crystal, symmetry, system, expt., functional, remark, result
trigonal Ti2ZrCN2, No. 156, +1% uniaxial strain along [1-100], -, DFT-PBEsol, -, V/N 10.5 Å^3/atom
trigonal ordered SnS0.5Se1.5, No. 164, P-3m1 order with 25% unlike pairs, -, PBE+D3, doubtful: it includes the strain energy of another functional's geometry, relative energy vs. P3m1 ordering 0.249 meV atom⁻¹
rutile stannic oxide, No. 136, -0.8% biaxial strain in the (001) plane, -, PET-MAD-S 1.6 (machine-learned potential), -, E(ε) − E(0) 1.560 meV atom⁻¹; mean in-plane stress σ_∥ (positive = tensile) -2.618 GPa
monoclinic Co2TiAl4, No. 8, -, -, DFT-r2SCAN, -, calculated energy band gap 0.00 eV
trigonal ordered Sn1.5Si1.5C, No. 156, -, -, PET-OMat-S (machine-learned potential), without LO-TO splitting, highest-frequency Γ mode without LO–TO splitting 799 1/cm
4H-copper, -, -, Cu (Fm-3m): volume 11.81 Å³/atom (diffraction), MEAM (force field), -, V/N 11.8 Å^3/atom
trigonal ordered Al0.5Ga0.5N, No. 156, -, -, GW (G0W0@PBE), -, calculated minimum direct energy gap 4.307 eV
zinc blende gallium bismuthide, -, -0.8% uniaxial strain along [001], -, MS2, "doubtful: the k-mesh, or the interpolation on it, may be too coarse", DOS near E_F (about ±0.2 eV) 0.099 states/eV per atom
tetragonal TiCuAl2, No. 123, -, -, DFT-PBE, -, DOS near E_F (about ±0.2 eV) 0.454 states/eV per atom; average electron speed at the Fermi level 4.589 10⁵ m/s
27R-silicon carbide, No. 160, "+3% biaxial strain in the (0001) plane, other dimensions held", unstrained SiC (phase not stated): electron mass 0.6 m_e, DFT-PBEsol, -, effective mass of electrons 0.38 m₀
cubic CuRh2Se4, No. 227, +1.6% biaxial strain in the (001) plane, -, DFT-r2SCAN, -, volumetric mass density 6.994 g/cm3; average nearest-neighbour interatomic distance 2.435 angstrom; shortest Rh nearest-neighbour distance 2.487 angstrom; maximum first-shell bond length around rhodium 2.501 angstrom; strain component in the direction normal to (001) -1.680 %
tetragonal SnNiPF, No. 123, at 8 GPa, -, LDA (VWN), -, magnetization M 0.16 μ_B/atom
In3Te2S, I4/mmm, at 1.5 GPa, -, DFT (LDA), -, DOS near E_F (about ±0.2 eV) 0.432 states/eV per atom
orthorhombic PdPtSn8, No. 21, -1.5% uniaxial strain along [100], -, PET-MAD-S 1.6 (machine-learned potential), -, "E(ε) − E(0) 1.120 meV atom⁻¹; uniaxial stress (+ tensile, − compressive) -1.004 GPa"
orthorhombic Mg3SeTe2, No. 44, -, -, DFT-r2SCAN, -, directionally averaged hole effective mass (harmonic mean) 0.769 m₀
monoclinic Si8CGe7, No. 5, +0.75% biaxial strain in the (001) plane, -, DFT (LDA), -, effective mass of electrons 0.27 m₀
tetragonal Th3Si2, No. 127, -2% biaxial strain in the (100) plane, unstrained Th3Si2 (P4/mbm): volume 25.50 Å³/atom (diffraction), SevenNet-l3i5 (machine-learned potential), -, V/N 25.1 Å^3/atom
monoclinic Nb2V2CN3, No. 8, -3% uniaxial strain along [001], -, DFT-PBE, -, a-axis length 10.17 angstrom; unit cell dimension b 3.086 angstrom; c-axis lattice parameter 5.132 angstrom; volumetric mass density 7.145 g/cm3; average nearest-neighbour interatomic distance 2.048 angstrom; shortest Nb nearest-neighbour distance 2.050 angstrom
monoclinic PtPd4CoSi3, No. 6, +2.25% shear strain between [001] and [010], -, DFT-PBEsol, -, magnetization M 0.09 μ_B/atom
cubic perovskite SZO, -, -, SrZrO3 (Pnma): formation enthalpy -1767.3 kJ/mol (298 K), vdW-DF, -, formation energy per atom -3.55 eV per atom
trigonal SrBiSbO6, No. 149, at 15 GPa, -, DFT-PBEsol, -, directionally averaged hole effective mass (harmonic mean) 2.767 m₀
rhombohedral Cs2ZnSeSO6, No. 166, +1% biaxial strain in the (0001) plane, -, DFT-PBEsol, -, effective mass of electrons 0.55 m₀
baddeleyite-type TaNO, -, +0.75% uniaxial strain along [100], -, DFT (LDA), -, "E(ε) − E(0) 0.547 meV atom⁻¹; uniaxial stress (+ tensile, − compressive) 2.530 GPa"
alpha-gallium, -, at 2 GPa, -, DFT-PBE, -, softest optical mode frequency at q = 0 (negative if unstable) 73.88 1/cm